| Formula | Symmetry | System | Theory | Remark | Result | experiment |
|---|---|---|---|---|---|---|
| delafossite-type CuTaN₂ | - | +1.2% biaxial strain parallel to (0001) | r²SCAN | - | ΔE vs. the undeformed cell 4.345 meV/atom; half-trace of the in-plane stress tensor (compression negative) 4.807 GPa | - |
| PdCoOS | R3m | - | SevenNet-l3i5 (machine-learned potential) | - | polycrystalline shear modulus in the Voigt-Reuss-Hill approximation 33.03 GPa; Young's modulus (Voigt–Reuss–Hill average) 91.95 GPa; c11 161.8 GPa; c12 114.1 GPa; c13 87.37 GPa; c33 459.7 GPa | - |
| Ag3BSe3 | R-3c | - | HSEsol | - | calculated energy gap 0.83 eV | - |
| MnFe2Pt2Pd7 | Pmm2 | on the lattice of MnFe2Pt2Ni7 | PBE | - | electronic DOS in a window of about ±0.4 eV centered on the Fermi energy 0.865 states/eV per atom; spin polarisation in the vicinity of the Fermi level -20.31 %; highest spin moment of any atom 3.422 μB | - |
| ordered Mg₀.₂₅Cd₀.₅Hg₀.₂₅S | Amm2 | - | PBE | - | direction-averaged hole mass m_h (harmonic mean) 0.295 m_e; polycrystalline shear modulus in the Voigt-Reuss-Hill approximation 17.30 GPa; Young's modulus (Voigt–Reuss–Hill average) 46.83 GPa | - |
| Na₂SiO₃ | Cmc2₁ | +2.4% biaxial strain parallel to (010) | PBEsol+D3 | - | calculated energy gap 3.90 eV | - |
| MoRu | R-3m | - | PET-MAD-S 1.6 (machine-learned potential) | - | energy relative to the Amm2 phase -14.08 meV/atom | - |
| C₇Sn | Cm | - | PBE | - | electronic DOS in a window of about ±0.2 eV centered on the Fermi energy 0.216 states/eV per atom | - |
| LaSi2 | P6/mmm | - | r²SCAN | doubtful: differences from other cells or methods may come from unequal k-meshes, smearings or other settings; without LO-TO splitting | highest optical phonon frequency at Γ 380 cm-1 | - |
| BaLi₂S₂ | P3̄m1 | - | LDA | - | polycrystalline shear modulus in the Voigt-Reuss-Hill approximation 28.55 GPa; Young's modulus (Voigt–Reuss–Hill average) 70.52 GPa; c11 73.45 GPa; c12 21.58 GPa; c13 30.20 GPa | - |
| GdScO3 | P3m1 | - | SevenNet-0 (machine-learned potential) | - | minimum optical phonon frequency ω_min at the Γ point (imaginary modes negative) 125.9 cm-1 | - |
| Sn₃SSe₅ | P3m1 | -1.5% uniaxial strain parallel to [0001] | PBE+D3(BJ) | - | V/N 24.7 Å³ per atom | - |
| Li3CuB4C4 | P2/m | +3% uniaxial strain along [001], other dimensions held | PBE | - | average nearest-neighbor distance 1.812 Å; minimum first-shell distance around B 1.588 Å; maximum first-shell bond length around boron 1.601 Å | - |
| KLiSe2 | P63/mmc | - | PBEsol | - | D_calc 3.313 g/cm³; average nearest-neighbor distance 2.781 Å; lattice parameter along the a axis 4.880 Å; c-axis lattice parameter 9.915 Å; mean first-shell distance at the Se site 2.484 Å | - |
| YNbCoPd | Amm2 | at 6 GPa | LDA | - | electronic DOS in a window of about ±0.2 eV centered on the Fermi energy 0.735 states/eV per atom; mean Fermi speed 3.154 10⁵ m/s | - |
| ordered Al₀.₇₅In₀.₂₅P | P4̄3m | +0.5% biaxial strain parallel to (001) | GLLB-SC | - | effective mass of electrons 0.37 m_e | - |
| ordered Cd₀.₈Zn₀.₂Se | I4̄m2 | under uniaxial strain of +1.6% in the [001] direction, other dimensions fixed | Stillinger-Weber (force field) | - | ΔE vs. the undeformed cell 1.834 meV/atom; axial stress under uniaxial loading (tensile positive) 1.373 GPa | - |
| Ge2SbGaTe5 | P3m1 | - | rev-vdW-DF2 | - | lattice parameter along the a axis 4.195 Å; c-axis lattice parameter 16.77 Å; D_calc 6.333 g/cm³; average nearest-neighbor distance 2.928 Å | - |
| CdTiO3 | R-3c | - | PBEsol | - | V/N 11.0 Å³ per atom | CdTiO3 (Pna21): volume = 11.03 Å³/atom (diffraction) |
| ordered InHf₀.₅Zr₀.₅Si | P3̄m1 | - | SevenNet-0 (machine-learned potential) | - | formation enthalpy -0.11 eV per atom | - |
| LaIrSi3 | I4mm | -0.75% biaxial strain in the (110) plane | SCAN | - | electronic DOS in a window of about ±0.2 eV centered on the Fermi energy 0.304 states/eV per atom | - |
| NiCu3 | Pm-3m | - | r²SCAN | - | bulk modulus B_0 179 GPa | - |
| Cs₂PtGe₂ | P3̄m1 | - | MS2 | - | formation enthalpy -0.02 eV per atom | - |
| MnGaGe | P4/nmm | -0.5% biaxial strain in the (100) plane | LDA | - | magnetic moment 0.74 μ_B/atom | unstrained MnGaGe (P4/nmm): net moment = 0.553 μB/atom (at 4.2 K, from the saturation magnetisation) |
| corundum-type In2O3 | R-3c | - | PBE | - | V/N 13.5 Å³ per atom | volume = 12.61 Å³/atom (diffraction) |
| Ta₂NbN₃ | P6̄m2 | - | PBEsol | - | V/N 10.6 Å³ per atom | - |
| GeBi3SbSe7 | P3m1 | - | GLLB-SC | - | effective mass of electrons 0.17 m_e | - |
| NaFeTaO₄ | P4₃22 | - | PBE+U | - | highest spin moment of any atom 3.730 μB | - |
| CdSnO₃ | R32 | +0.75% uniaxial strain parallel to [11̄00] | PBEsol | - | effective mass of electrons 0.15 m_e | - |
| La₂NiSnO₆ | P2₁/c | +0.5% biaxial strain parallel to (001) | PBE | - | maximum first-shell bond length around oxygen 2.136 Å; lattice strain perpendicular to the (001) planes -0.494 % | - |
| PtCu₃Al₄ | P4/mmm | - | LAK | - | electronic DOS in a window of about ±0.2 eV centered on the Fermi energy 0.248 states/eV per atom | - |
| CdF₂ | P6₂22 | - | HSE06@PBE | - | calculated smallest direct gap 5.785 eV | CdF2 (Fm-3m): smallest direct gap = 8.7 eV |